First-principles data

Y₄AsS₃(100) surface (I4/mmm) was studied in r2SCAN meta-GGA, where its WF equals 2.42 eV. Within r2SCAN+U, CuTi2O2(PO4)2 (P21/c) (remark: without scattering by spins) is found to have a κph,a (300 K, r2SCAN+U BTE) of 3.47 W/(m K), a κ_lat,b (300 K, BTE, r²SCAN+U) of 3.74 W/(m K), a c-axis lattice thermal conductivity at 300 K from the Boltzmann transport equation with r2SCAN+U of 3.31 W/(m K), a lattice thermal conductivity along the most conductive direction at 300 K (BTE, r2SCAN+U) of 4.00 W/(m K) and a κl,avg (300 K, isotopically pure, BTE, r²SCAN+U) of 3.65 W/(m K). Ba₂IrO₃ (barium iridium oxide) (Immm) was studied in r2SCAN meta-GGA, where its average volume per atom equals 17.5 Å³ per atom. Within r2SCAN+U, K2NaCrF6 (Fm-3m) is found to have an E_f of -3.15 eV atom⁻¹. Within r2SCAN meta-GGA, gamma-Nb₄N₃ (I4/mmm) is found to have a ρ(300 K) for 8 nm × 8 nm wire (r2SCAN, SOC-corrected where applicable) of 45.6 μΩ-cm, a Drude momentum relaxation time of electrons at 300 K in r2SCAN, with any spin-orbit coupling correction included of 4.5 fs, a phonon-limited resistivity at 77 K from the Ziman formula (r2SCAN, including any spin-orbit correction) of 5.20 μΩ-cm, a plasma frequency (r2SCAN, with any SOC correction) of 5.51 eV, a phonon-limited TCR at 300 K (r2SCAN, including any SOC correction) of 0.383 % per K and a maximum-to-minimum directional resistivity ratio of 1.29. Ca₂Fe₂N₃ (calcium iron nitride) (C2/m) was studied in Boltzmann equation in r2SCAN, where its coherence fraction κC/(κP + κC) at 300 K from r2SCAN BTE calculations equals 3.36 % and its mean fractional phonon linewidth at T = 300 K from r²SCAN Boltzmann transport calculations equals 2.13 %. Within r2SCAN meta-GGA, the (10-10) face of Ba₃CrS₅ (barium chromium sulfide) (P6₃/mcm) is found to have a WF of 1.93 eV. Cs2Zn3SnP4 (C222) was studied in r2SCAN+rVV10, where its average volume per atom equals 25.0 Å³ per atom. Within DFT (PBEsol), ideal beta-cristobalite GaPO₄ is found to have an average volume per atom of 18.8 Å³ per atom. Experimentally, GaPO4 (P3121) has a volume of 12.60 Å³/atom (173 K, diffraction). Ba₃Ga₄O₉ (barium gallium oxide) (P-1) was studied in r2SCAN meta-GGA, where its E_f equals -2.53 eV atom⁻¹. Within r2SCAN, from the elastic constants, La2MgSnO6 (P21/c) is found to have a longitudinal elastic wave velocity of the polycrystalline aggregate of 6.17 km/s, a S-wave velocity VS of the polycrystalline aggregate of 3.43 km/s and an elastic Debye temperature of 483 K. BiAl₂S₄ (bismuth aluminum sulfide) (P4/nnc) was studied in HSE06 with spin-orbit coupling where it matters, over all directions, where its CBM effective mass equals 2.87 m_e. MgCd₂Te₃ (magnesium cadmium telluride) (Cc) (gap: G0W0) was studied in r2SCAN with the gap of G0W0@r2SCAN, with independent particles, where its highest principal refractive index n_max (λ → ∞) equals 2.45 and its Wemple–DiDomenico oscillator energy equals 5.3 eV. Within r2SCAN meta-GGA, La2SbO (P4/nmm) is found to have a ħω_p (minimum over directions) of 1.32 eV, an ωp (maximum over directions) of 3.82 eV, a plasma frequency for light polarized along a of 3.82 eV, a plasma frequency ωp along b of 3.82 eV, a plasma frequency along the c axis of 1.32 eV and an rms Fermi velocity of 4.30 10⁵ m/s. Ca₃RhC₄ (calcium rhodium carbide) (Immm) was studied in r2SCAN, from the Fermi surface, where its direction-averaged plasma frequency equals 3.53 eV. Within PBEsol, Reuss's bound at 300 K, Mn₂Fe₃Al₄ intermetallic (P-3m1) is found to have a Reuss-averaged bulk modulus at 300 K (PBEsol) of 123.7 GPa. Within r2SCAN+rVV10, MgBeS₂ (magnesium beryllium sulfide) (I-42d) is found to have a bulk modulus K of 77 GPa. Within optB86b-vdW, AgS (silver sulfide) (C2/m) is found to have an E_f of 0.06 eV atom⁻¹. NaBeSb (sodium beryllium antimonide) (P6₃/mmc) (temperature: 900, bands: hse06, carriers: holes, doping: 19) was studied in AMSET without the carriers' screening of phonons (r2SCAN's bands fitted to HSE06's, without spin-orbit coupling), where its AMSET-calculated hole mobility μh at 900 K equals 19 cm² V⁻¹ s⁻¹, its μh (AMSET, 900 K, second-best axis) equals 28 cm² V⁻¹ s⁻¹, its POP share of the total hole scattering rate at 900 K (pure crystal) equals 89 %, its inverse hole lifetime due to polar phonons in the impurity-free crystal at 900 K equals 177.8 per ps, its hole mobility at p = 10¹⁹ cm⁻³ and 900 K (AMSET) equals 17 cm² V⁻¹ s⁻¹ and its hole conductivity σp from AMSET (10¹⁹ holes/cm³, 900 K) equals 28 S/cm. inverse trirutile V₂WO₆ was studied in r2SCAN meta-GGA, where its ρ_calc equals 6.69 g cm⁻³, its formation energy ΔEcp relative to the most competing phases equals -20 meV atom⁻¹ and its E_coh per atom equals 6.36 eV atom⁻¹. Experiment gives it a density of 6.64 g/cm³ (trirutile, powder, X-ray density). Li2SiO3 (Cmc21) was studied in HSE06 hybrid DFT, where its computed bandgap energy equals 7.23 eV. CsSmSe₄ (cesium samarium selenide) (P4/nbm) was studied in HSE06 hybrid DFT (remark: 4f levels left out), where its computed bandgap energy equals 1.31 eV. Within r2SCAN+rVV10, chalcopyrite AgAlTe₂ is found to have an average volume per atom of 30.3 Å³ per atom. Experiment gives it a volume of 29.31 Å³/atom (diffraction). SnO2 (P3121) was studied in HSE06 hybrid DFT, where its high-frequency dielectric constant equals 2.96, its wavenumber of the lowest optical phonon at the Γ point equals 97 cm^-1 and its highest zone-centre phonon wavenumber with the longitudinal-optical (LO) correction equals 855 cm^-1. In the lab, SnO2 (rutile, P42/mnm) shows an electronic permittivity of 3.9.